With vdW-DF3-opt2, we obtain for CaPd2Sn (P4/mmm, #123) an atomic volume of 19.1 Å3/atom.
With WC, we obtain for LiScIrSb (F-43m, #216) an atomic volume of 16.3 Å3/atom.
With SevenNet-l3i5 (machine-learned potential), we obtain for ZrMn2Co2Cu (Imm2, #44) (remark: not the ground state) an atomic volume of 13.0 Å3/atom.
Calculations on BaCdOSe (P63mc, #186) with PET-OMAD-S+D3(BJ) (machine-learned potential) yield an atomic volume of 23.9 Å3/atom.
With DFT-r2SCAN, we obtain for GaAlSb2 (P3m1) (+1% uniaxial strain along [0001]) an atomic volume of 29.4 Å3/atom.
With DFT-r2SCAN, we obtain for ordered Ta0.5Nb0.5V2 (F-43m, #216) an atomic volume of 15.0 Å3/atom.
Calculations on Ag2PbSiS2Se2 (C2) with PET-MAD-S 1.6 (machine-learned potential) yield an atomic volume of 23.9 Å3/atom.
With DFT-PBEsol, we obtain for MgY3O (Pm-3m, #221) an atomic volume of 21.8 Å3/atom.
With PET-OMat-S (machine-learned potential), we obtain for ordered In0.5Ga0.5As0.25P0.75 (R3m, #160) an atomic volume of 24.7 Å3/atom.
With DFT-PBEsol, we obtain for β′-MoO3 (P21/c) an atomic volume of 13.6 Å3/atom. In experiments on it, the volume is 13.18 Å³/atom (diffraction).
Calculations on LaAu2Cu2 (I4/mmm, #139) with SOGGA yield an atomic volume of 18.9 Å3/atom.
With DFT-r2SCAN, we obtain for ordered Mg0.2Cd0.8O (I-4, #82) an atomic volume of 15.3 Å3/atom.